DFT results

Ti4SnSiN2 [P-6m2], B substituting for N, 1 in 8 | HISS | near-Fermi-level density of states (DOS, window half-width ≈ 0.4 eV): 0.376 states/eV per atom
Cd2HgSTe2 [I-4m2], neutral Cd-on-Te antisite, 30-atom cell, from the pure elements | PBEsol+D3 (remark: doubtful: it includes the strain energy of another functional's geometry) | formation enthalpy: 2.3 eV
UPS [P4/nmm], (100) surface plane, 5.6 Å thick layer | DFT-PBEsol | electron work function: 3.6 eV
wolframite-type MgMoO4 [P2/c], Ru substitutional on Mg (Ru_Mg), substituted fraction x = 1/4 | DSH | theoretical HOMO-LUMO gap: 2.695 eV
RbNa4I5 [C2/m] | DFT (r2SCAN) | theoretical largest energy gap near the Fermi level: 4.304 eV | theoretical HOMO-LUMO gap: 4.304 eV
Rb2VCl4Br2 [I4/mmm] | MACE-MPA-0 (machine-learned potential) (remark: without LO-TO splitting) | highest-frequency Γ mode without LO–TO splitting: 310 1/cm
SrCa2Au [P4mm] | DFT-PBEsol | average volume per atom: 33 Å3/atom
Zr2CoGa [P21/m] | DFT-PBEsol | formation energy per atom: -0.5 eV atom⁻¹
Ta2RuRhCo2Al2 [P-4m2] | DFT-PBEsol | net magnetic moment μ: 0.3 μ_B/atom
Mo2GaC MAX phase, Bi substitutional on Mo (Bi_Mo), substituted fraction x = 1/16 | DFT (r2SCAN) | a: 3.094 Å | unit-cell edge length c: 13.27 Å | ⟨d⟩ from the doped site to its 3 NNs: 2.650 Å | relative variation of the volume per atom: 3.896 %
Hf3Ti2C2N3 [Imm2], (010) surface, 6.7 Å film | r²SCAN+SOC | electron work function: 2.8 eV
Pd5Au2Al [I4/mmm], neutral Pd monovacancy (V_Pd) (next to 4 Al and 8 Pd), 32-atom cell, μ_i = μ_i(pure element) | DFT-PBEsol | formation enthalpy: 1.2 eV
Sr2Pd4CuGe3 [P-4m2] | r²SCAN+SOC | near-Fermi-level density of states (DOS, window half-width ≈ 0.4 eV): 0.504 states/eV per atom
Ti4NbAl5 [Cm] | hybrid DFT (HSE06) | near-Fermi-level density of states (DOS, window half-width ≈ 0.4 eV): 0.519 states/eV per atom
TaNbO5 [P21/m], (010) surface plane, 7.7 Å thick layer | DFT-PBEsol | specific surface energy: 0.7 J m⁻²
perovskite CaTiO3 [Pnma] | hybrid DFT (HSE06) | theoretical largest energy gap near the Fermi level: 3.908 eV | theoretical HOMO-LUMO gap: 3.908 eV [measured: band gap 3.5 eV (orthorhombic perovskite)]